Computed values

crystal & symmetry & case & method & volume [Å³ per atom] & observed \\
\hline
C5H5Br2N & Pca2_1, no. 29 & at 4.5 GPa & r²SCAN+D3(BJ) & 11 & C5H5Br2N (Pca21) at ambient pressure: volume 13.58 Å³/atom (297 K, diffraction) \\
Pb2CrWO6 & Fm-3m & +0.8% uniaxial strain along [110] & CHGNet 0.3.0 (machine-learned potential) & 13 & - \\
Al2BaIn6 & P4/mmm, no. 123 & - & optPBE-vdW & 28 & - \\
Si5C3 & P-4m2 & at 3 GPa & non-SCC DFTB (tight binding) & 14 & - \\
Ag4AlGa3Te8 & C2, no. 5 & - & r²SCAN & 31 & - \\
BGa3In4N8 & P3m1, no. 156 & - & PET-OMat-S (machine-learned potential) & 13 & - \\
B2CdO4 & I4/m, no. 87 & - & HSE & 11 & - \\
Al5AsP2Sb2 & R3m, no. 160 & - & PET-MAD-S 1.6 (machine-learned potential) & 24 & - \\
hcp Nb & P63/mmc & - & HSE & 18 & Nb (Im-3m): volume 18.07 Å³/atom (diffraction) \\
SrCaMg2Zn2Ge4 & C222 & -2% uniaxial strain along [001] & r²SCAN & 21 & - \\
BaO3Sn & R-3, no. 148 & - & HSE & 16 & BaO3Sn (Pm-3m): volume 13.87 Å³/atom (diffraction) \\
CuPt & P2_13, no. 198 & - & PET-OMat-S (machine-learned potential) & 14 & - \\